Calculated properties

compound, space group, system, theory, remark, result, experimental value
InBNAs, Amm2, -, r2SCAN+rVV10, -, V/N 19.4 Å³/atom, -
B1 LaP, -, -, vdW-DF-C09, -, density of electronic states g(E) within roughly 0.4 eV on either side of the Fermi level 0.197 states/eV per atom, -
Hf4SnS6Se4, P3m1, -, DFT-LDA, -, theoretical lowest direct bandgap 1.134 eV, -
monoclinic RbNa2Sc3Te6, Cm, -, HSE06 hybrid DFT, -, mean first-shell distance at the Te site 3.061 Å, -
orthorhombic InAlPBi, P2221, same cell size and shape as InAlPSb, HSEsol, -, theoretical bandgap 0.28 eV, -
Rb4I3BrF4, Amm2, -, DFT (PBEsol), -, average high-frequency dielectric constant 3.054; directionally averaged long-wavelength refractive index 1.748, -
tetragonal W2Al, I4/mmm, -, r2SCAN meta-GGA, -, V/N 15.5 Å³/atom, -
orthorhombic WMo3N4, Pmm2, -, MACE-MPA-0 (machine-learned potential), -, formation enthalpy -0.36 eV per atom, -
rhombohedral CsRb2Au3Sb2, R-3m, -, DFT (PBEsol), doubtful, average high-frequency dielectric constant 9.256; directionally averaged long-wavelength refractive index 3.042, -
tetragonal Li2AgAsS4, I-42m, -, DFT-LDA, -, hole conductivity effective mass (directional harmonic mean) 1.313 m_e, -
tetragonal HfS, I41md, -2% (001) biaxial strain, r2SCAN meta-GGA, without LO-TO splitting, highest-frequency Γ mode without LO–TO splitting 366 cm-1, -
tetragonal B3As2Sb, I-4m2, under an applied pressure of 5 GPa, DFT (PBEsol), -, "minimum optical phonon frequency ω_min at the Γ point (imaginary modes negative) 131.8 cm-1; mean phonon thermal conductivity κph at a temperature of 300 K 311.6 W m-1 K-1; in-plane (⊥ c) lattice thermal conductivity at room temperature 374.4 W m-1 K-1; isotopically pure lattice thermal conductivity κ_pure at room temperature, averaged over x, y and z 368.1 W m-1 K-1", -
rhombohedral KIrS2, R3m, -, r2SCAN+D3(BJ)-ATM, -, average high-frequency dielectric constant 7.729; directionally averaged long-wavelength refractive index 2.780, -
LiInTe2, P-3m1, at 4 GPa, DFT-LDA, without LO-TO splitting, highest-frequency Γ mode without LO–TO splitting 297 cm-1, -
monoclinic IrAg2In3, P2/m, -, r2SCAN meta-GGA, -, V/N 19.1 Å³/atom, -
wurtzite CdTe, -, -, DFT (PBEsol), -, V/N 34.2 Å³/atom, CdTe (F-43m): volume 34.01 Å³/atom (diffraction)
orthorhombic Ba2Au4ZnGaIn2, C222, -1% (001) biaxial strain, DFT (PBEsol), -, density of electronic states g(E) within roughly 0.2 eV on either side of the Fermi level 0.550 states/eV per atom; E_strained − E_unstrained 0.497 meV atom⁻¹; avg. in-plane stress (+ = tension) -0.439 GPa, -
trigonal Co2Ga2Ge, P-3m1, -, PBEsol+DMFT, -, maximum long-time d-shell magnetic moment in the paramagnetic phase 0.148 μB; largest unscreened (instantaneous) d-shell local moment 1.363 μB; m*/m_band 1.339, -
tetragonal Mo2PtNi, I4/mmm, -, r2SCAN meta-GGA, -, theoretical bandgap 0.00 eV, -
tetragonal MgLi2SnTe4, I-4, under an applied pressure of 1 GPa, r2SCAN meta-GGA, -, V/N 31.9 Å³/atom, -
Sc2InYN4, Cmmm, -, DFT (PBEsol), -, formation enthalpy -1.42 eV per atom, -
rhombohedral Hf3N, R-3c, -, BLYP, -, formation enthalpy -0.90 eV per atom, -
CsHO, Cmc21, -, PET-MAD-S 1.6 (machine-learned potential), -, V/N 18.3 Å³/atom, -
hexagonal ZrMoC2, P63/mmc, -, HSE06 hybrid DFT, -, V/N 11.2 Å³/atom, -
rhombohedral ZnHfF6, R-3, same cell size and shape as ZnTiF6, r2SCAN+D3(BJ), -, static k value 8.3, -
tetragonal CdHgZn2S4, I-4, -, DFT-LDA, -, electron effective mass 0.10 m_e, -
Hf4RhCd, P4/mmm, -, PET-MAD-S 1.6 (machine-learned potential), without LO-TO splitting, highest-frequency Γ mode without LO–TO splitting 160 cm-1, -
hexagonal Mg2PtZn, P63/mmc, -, DFT (PBEsol), without LO-TO splitting, highest-frequency Γ mode without LO–TO splitting 332 cm-1, -
tetragonal Co4Ga3Ge, P4/mmm, uniaxially strained by +0.5% along [110], r2SCAN meta-GGA, -, a 2.865 Å; unit cell dimension c 11.43 Å; volumetric mass density 9.155 g/cm3; average nearest-neighbour interatomic distance 2.456 Å; shortest Ga nearest-neighbour distance 2.460 Å; maximum distance from Ga to its first-shell neighbors 2.530 Å, -
Li2Ba2PAs, P-6m2, -, DFT-LDA, without LO-TO splitting, highest-frequency Γ mode without LO–TO splitting 366 cm-1, -
tetragonal NaGaSiO4, I-4, -, revTPSS, doubtful, hole conductivity effective mass (directional harmonic mean) 2.980 m_e, -
PbAl2ZrO6, P-3m1, -, DFT (PBEsol), without LO-TO splitting, highest-frequency Γ mode without LO–TO splitting 915 cm-1, -